With DFT-PBEsol, we obtain for Co3Ni2Cu3Al8 (Pmm2) (at 10 GPa) a distance from Ni to its farthest first-shell neighbor of 2.893 angstrom and a volumetric change of -5.366 %.

Calculations on SnSi$_5$C$_6$ (P3m1) (-2.4% biaxial strain in the (0001) plane) with TPSS yield a reciprocal of the direction-averaged inverse hole effective mass of 0.587 m_e.

Calculations on lithium sodium copper selenide (LiNa$_2$CuSe$_2$) (P$\bar{6}$m2) with PET-OMat-S (machine-learned potential) yield a formation enthalpy of -0.86 eV/atom.

With DFT-r2SCAN, we obtain for rock-salt titanium nitride a bulk modulus K of 300 GPa. Experiment gives it a bulk modulus of 292 GPa.

With DFT (LDA), we obtain for PdNiSi2 (Pmn21) (+2% biaxial strain in the (010) plane) a density of states at the Fermi level of 0.297 states/eV per atom, an elastic strain energy of 9.255 meV atom⁻¹ and a mean in-plane stress σ$_∥$ (positive = tensile) of 5.439 GPa.

With DFT-PBE, we obtain for CsAu (cesium auride) (Pm$\bar{3}$m) (-2.25% uniaxial strain along [111]) an electron effective mass m* of 0.26 m_e.

With SCAN, we obtain for ordered Si$_{0.5}$Ge$_{0.5}$ (P6$_3$/mmc) (remark: doubtful) an average DOS within approximately ±0.2 eV of the Fermi level of 0.333 states/eV per atom.

Calculations on tantalum hafnium carbide (TaHfC$_2$) (P4/mmm) with DFT-PBE yield an average DOS within approximately ±0.2 eV of the Fermi level of 0.266 states/eV per atom and an average Fermi velocity of 8.059 10⁵ m/s.

With PET-OMAD-S (machine-learned potential), we obtain for CuAu-ordered GaP$_{0.5}$As$_{0.5}$ (P$\bar{4}$m2) (-1% biaxial strain in the (100) plane) an elastic strain energy of 2.022 meV atom⁻¹ and a mean in-plane stress σ$_∥$ (positive = tensile) of -1.517 GPa.

With DFT-r2SCAN, we obtain for In2AlSb2As (Imm2) a calculated energy band gap of 0.43 eV.

With DFT-PBEsol, we obtain for tantalum niobium selenide (TaNbSe$_5$) (Pmm2) (remark: doubtful: it relaxed to a cell whose proportions differ from the given one's by over 8%) an atomic volume of 30.9 Å^3/atom.

With DFT-r2SCAN, we obtain for LaScO$_3$ (lanthanum scandate) (P3m1) a calculated energy band gap of 3.96 eV. As measured, LaScO3 (Pnma) has a band gap of 6.0 eV (onset of optical conductivity).

With DFT-PBEsol, we obtain for B20 manganese monosilicide an a-axis length of 4.472 angstrom, a calculated density of 6.168 g/cm3 and an average distance from each atom to its closest neighbor of 2.260 angstrom. Experimentally, MnSi (P213) has a = 4.558 Å (cubic B20, X-ray diffraction) and a density of 5.82 g/cm³.

With BLYP, we obtain for gallium aluminum oxide (GaAlO$_3$) (R3c) a calculated energy band gap of 3.71 eV. Experiment gives GaAlO3 (alloy, R-3c) a band gap of 6.45 eV (film, XPS energy-loss onset).

With MACE-MPA-0 (machine-learned potential), we obtain for europium cobalt silicide (EuCo$_2$Si$_2$) (I4/mmm) an atomic volume of 15.6 Å^3/atom.

With DFT-PBE, we obtain for CuIn intermetallic (R$\bar{3}$m) (on the lattice of AuIn) (remark: doubtful: it relaxed to a cell whose proportions differ from the given one's by over 8%) an average DOS within approximately ±0.2 eV of the Fermi level of 0.431 states/eV per atom and an average Fermi velocity of 11.15 10⁵ m/s.

With DFT-PBEsol, we obtain for Ti2WN3 (Immm) an atomic volume of 9.5 Å^3/atom.

With DFT-PBE, we obtain for TaAs (tantalum arsenide) (F$\bar{4}$3m) an average DOS within approximately ±0.2 eV of the Fermi level of 1.124 states/eV per atom.

With PET-OMat-S (machine-learned potential), we obtain for Ga4P2AsSb (R3m) an atomic volume of 23.8 Å^3/atom.

Calculations on calcium indium oxide (Ca$_2$In$_2$O$_5$) (C2/c) with DFT-r2SCAN yield a formation enthalpy of -2.30 eV/atom.

Calculations on Ag$_2$Se (silver selenide) (I4/mmm) with DFT (LDA) yield a calculated energy band gap of 0.00 eV. In the lab, Ag2Se (P212121) shows a band gap of 0.08 eV (293 K).

Calculations on LiMg2Tl (Fm-3m) with DFT-r2SCAN yield an a-axis length of 6.887 angstrom, a calculated density of 5.286 g/cm3 and an average distance from each atom to its closest neighbor of 2.982 angstrom. Experimentally, LiMg2Tl (Fm-3m) has a = 6.837 Å (diffraction).

Calculations on Ge$_5$Si (Imm2) (+1.5% biaxial strain in the (001) plane, other dimensions held) with DFT (LDA) (remark: without LO-TO splitting) yield a maximum zone-center phonon frequency (no LO-TO splitting) of 383 cm-1.

Calculations on Ga3AlSb3As (Amm2) with DFT-PBE yield a calculated energy band gap of 0.00 eV.

Calculations on B2 CoHf with MS2 (remark: not the ground state) yield an atomic volume of 15.6 Å^3/atom. When it is measured, the volume is 15.84 Å³/atom (diffraction).

With PBE0, we obtain for AgFeC2O6 (R-3) (-1% uniaxial strain along [0001]) (remark: not the ground state) a magnetic moment of 0.50 μB/atom.

Calculations on LiAg2 (P2/m) with DFT-PBE yield an average DOS within approximately ±0.2 eV of the Fermi level of 0.250 states/eV per atom.

Calculations on LiCoSc$_2$ intermetallic (Fm$\bar{3}$m) with DFT-r2SCAN yield a formation enthalpy of -0.08 eV/atom.

With DFT-PBE, we obtain for Cs2TiCl6 (Fm-3m) a calculated energy band gap of 2.23 eV. When Cs2TiCl6 (Fm-3m) is measured, the optical gap is 2.54 eV (film, optical absorption onset).

Calculations on a nanosheet of SnO (tin monoxide) (+2% biaxial strain in its plane) with SevenNet-l3i5 (machine-learned potential) (remark: without LO-TO splitting) yield a maximum zone-center phonon frequency (no LO-TO splitting) of 382 cm-1.

Calculations on hafnium molybdenum silicide (HfMoSi) (F$\bar{4}$3m) with PET-OMat-S (machine-learned potential) yield a lowest zone-center optical phonon frequency (negative if imaginary) of 99.65 cm-1.

With rev-vdW-DF2, we obtain for vanadium tungsten molybdenum telluride (V$_2$WMoTe$_8$) (Pmm2) an a-axis length of 3.561 angstrom, a cell parameter along the b axis of 13.58 angstrom, a c-axis length of 6.176 angstrom, a calculated density of 7.798 g/cm3, an average distance from each atom to its closest neighbor of 2.693 angstrom and a distance from tellurium to the closest atom in its first coordination shell of 2.680 angstrom.